DFT results

compound & symmetry & system & method & remark & result & measured \\
\hline
KMo3Te3 & P63/m & W substituting for Mo, 8.33% W & PBEsol & - & unit-cell parameter a 9.576 Å; c 4.567 Å; average of the 10 shortest interatomic distances from the doping site 2.757 Å; lattice volume change on a per-atom basis 0.217 % & - \\
SnGe & P3m1 & neutral Sn vacancy (site 1 of 3), 24-atom cell & LDA & - & electronic density of states near the Fermi level (within about 0.4 eV) 0.215 states/eV per atom & - \\
SnMgO2 & P2_1/m, monoclinic & (010) surface plane, 5.3 Å film & r2SCAN & - & ionization energy 4.66 eV & - \\
BiSb3Se2Te4 & Cm, monoclinic & isolated sheet, 2 layers & RPBE+D3 & doubtful & electron affinity χ 4.01 eV & - \\
In2GaAs3 & P3m1, trigonal & (11-20) surface plane, 4.2 Å film & PBEsol & - & electron affinity χ 3.66 eV & - \\
BiSbSeTe2 & Pm, monoclinic & - & r2SCAN+D3(BJ) & doubtful & mh* (harmonic average over directions) 0.180 m_e & - \\
cubic perovskite SrTiO3 & - & - & SCAN & - & average volume per atom 11.9 Å3/atom & volume 11.91 Å³/atom (diffraction) \\
Nb2Mo4IrPt & Pm, monoclinic & neutral Nb-site vacancy (V_Nb) (site 1 of 2), 32-atom cell & r2SCAN+D3(BJ) & - & electronic density of states near the Fermi level (within about 0.4 eV) 0.918 states/eV per atom & - \\
NiCu2 & - & (010) film, about 11 Å thick, with Al for the outermost Cu & PBEsol & - & mean nearest-neighbour distance 2.421 Å; height difference Δz between the highest and lowest atoms 8.921 Å; nearest-neighbour separation between a substitutional atom and the host film 2.364 Å & - \\
C54 TiSi2 & - & (010) surface plane, 10.2 Å film & LDA & - & electron work function 4.85 eV & TiSi2 (Fddd): work function 4 eV \\
InAl2N3 & - & (11-20) film, about 10 Å thick (on the ordered crystal's own axes), with Sc for the outermost In & PBE & - & mean nearest-neighbour distance 1.907 Å; height difference Δz between the highest and lowest atoms 8.574 Å; nearest-neighbour separation between a substitutional atom and the host film 1.991 Å & - \\
Lu2Si2O7 & C2/m, monoclinic & - & SevenNet-l3i5 (machine-learned potential) & - & heat of formation -3.28 eV atom⁻¹ & - \\